Within DFT (LDA), a two-dimensional crystal of VSSe (+0.5% biaxial strain in its plane) is found to have a magnetization M of 0.00 μ_B/atom.
trigonal intermetallic VCo<sub>2</sub> [P-3m1, no. 164] was studied in DFT-PBEsol, where its magnetization M equals 0.47 μ_B/atom.
orthorhombic CuInSn<sub>2</sub>O<sub>6</sub> (copper indium tin oxide) [Pmm2, no. 25] (+2.4% uniaxial strain along [001], other dimensions held) was studied in HSE03, where its magnetization M equals 0.01 μ_B/atom.
NiAs-type MnSe [P63/mmc] (+3% biaxial strain in the (0001) plane) was studied in PBE+U, where its magnetization M equals 0.00 μ_B/atom.
Within WC, L10 FePt [P4/mmm] (at 10 GPa) is found to have a magnetization M of 1.59 μ_B/atom. In the lab, FePt (P4/mmm) at ambient pressure shows a net moment of 1.7 μB/atom.
Within mBJ, monoclinic CdMnSe<sub>2</sub> (cadmium manganese selenide) [Pm, no. 6] (+3% biaxial strain in the (100) plane) is found to have a magnetization M of 0.00 μ_B/atom.
tetragonal PrBiSe<sub>2</sub>Cl<sub>2</sub> [P4mm, no. 99] was studied in LDA (VWN), where its magnetization M equals 0.33 μ_B/atom.
NiAs-type CrTe was studied in DFT-PBEsol, where its magnetization M equals 1.91 μ_B/atom. Experimentally, it has a saturation moment per atom of 1.2 μB (extrapolated to 0 K).
orthorhombic Mo<sub>2</sub>FeB<sub>2</sub> (molybdenum iron boride) [Pmc2<sub>1</sub>, no. 26] was studied in DFT-PBE, where its magnetization M equals 0.00 μ_B/atom.
Within DFT-PBE, CuCr2S4 [P2/m] is found to have a magnetization M of 0.72 μ_B/atom. In experiments on CuCr2S4 (spinel, Fd-3m), the saturation moment per atom is 0.71 μB (approximate value).
orthorhombic HfNb<sub>2</sub>VO<sub>8</sub> (hafnium niobium vanadium oxide) [Cmmm, no. 65] (+1.6% uniaxial strain along [001], other dimensions held) was studied in DFT-PBEsol, where its magnetization M equals 0.24 μ_B/atom.
tetragonal Ba<sub>2</sub>RuNbO<sub>6</sub> (barium ruthenium niobium oxide) [P4/mmm, no. 123] (at 7.5 GPa) was studied in r2SCAN+rVV10, where its magnetization M equals 0.12 μ_B/atom.
Within DFT (LDA), hexagonal FeSe [P6<sub>3</sub>/mmc, no. 194] is found to have a magnetization M of 0.00 μ_B/atom.
Within DFT-HSE06, rhombohedral CrAl<sub>3</sub>O<sub>6</sub> (chromium aluminum oxide) [R3, no. 146] (at 6 GPa) is found to have a magnetization M of 0.30 μ_B/atom.
orthorhombic BaSrRu<sub>2</sub>O<sub>6</sub> (barium strontium ruthenium oxide) [Imm2, no. 44] was studied in rSCAN, where its magnetization M equals 0.40 μ_B/atom.
Within PBE+U, Ca2CoOsO6 [P21/c] is found to have a magnetization M of 0.10 μ_B/atom. Experiment gives Ca2CoOsO6 (P21/c) a saturation moment per atom of 0.177 μB (powder, 5 K, SQUID hysteresis loop to 5 T).
orthorhombic intermetallic HfCoAl [Amm2, no. 38] was studied in DFT-PBE, where its magnetization M equals 0.00 μ_B/atom.
Within DFT-PBE, hexagonal Y<sub>3</sub>Co<sub>13</sub>Si<sub>2</sub> (yttrium cobalt silicide) [P6/mmm, no. 191] is found to have a magnetization M of 0.81 μ_B/atom.
tetragonal BaMnSb<sub>2</sub> (barium manganese antimonide) [I4/mmm, no. 139] (+0.5% biaxial strain in the (001) plane) was studied in DFT-HSE06, where its magnetization M equals 0.00 μ_B/atom.
Within DFT-PBE, cubic CoPb<sub>2</sub>TeO<sub>6</sub> (remark: not the ground state) is found to have a magnetization M of 0.30 μ_B/atom.
Within DFT-PBE, trigonal Ca<sub>3</sub>Co<sub>2</sub>Pt<sub>2</sub>P<sub>4</sub> (calcium cobalt platinum phosphide) [P-3m1, no. 164] is found to have a magnetization M of 0.03 μ_B/atom.
CdI2-type FeBr2 [P-3m1] (+0.5% uniaxial strain along [11-20]) was studied in rev-vdW-DF2, where its magnetization M equals 1.33 μ_B/atom. Experimentally, unstrained FeBr2 (P-3m1) has a saturation moment per atom of 1.416 μB (in a saturating field, 4.2 K, magnetization above the metamagnetic transition at 3.15 T).
A sheet of MnTe (on the lattice of CuTe) was studied in r2SCAN+rVV10, where its magnetization M equals 1.08 μ_B/atom.
Within DFT-PBE, cubic intermetallic LuTbFe<sub>4</sub> [F-43m, no. 216] is found to have a magnetization M of 0.10 μ_B/atom.
Within DFT-PBE, Fe6CoPt [P4/mmm] (-3.6% uniaxial strain along [110], other dimensions held) is found to have a magnetization M of 2.26 μ_B/atom.
monoclinic intermetallic CoNi<sub>2</sub>Mn [P2/m, no. 10] was studied in DFT-PBEsol, where its magnetization M equals 1.30 μ_B/atom.
tetragonal intermetallic Pr<sub>2</sub>SnPb<sub>2</sub> [P4/mbm, no. 127] was studied in DFT-PBEsol, where its magnetization M equals 0.97 μ_B/atom.
Within DFT-PBEsol, NaCl-type ErP is found to have a magnetization M of 1.39 μ_B/atom.
trigonal intermetallic PdNi<sub>2</sub> [P-3m1, no. 164] was studied in WC (remark: doubtful: the cell isn't fully relaxed), where its magnetization M equals 0.00 μ_B/atom.
CoMgO6Ti2 [R3, no. 146] was studied in PBE+U (remark: doubtful: the run may have ended in a false, metastable or unconverged electronic or spin state), where its magnetization M equals 0.30 μ_B/atom.
Within DFT-PBE, rhombohedral intermetallic Mo<sub>4</sub>Re<sub>2</sub>Fe<sub>7</sub> [R-3m, no. 166] is found to have a magnetization M of 0.00 μ_B/atom.
Within DFT-PBEsol, orthorhombic BaNiF<sub>4</sub> (barium nickel fluoride) [Cmc2<sub>1</sub>, no. 36] is found to have a magnetization M of 0.33 μ_B/atom.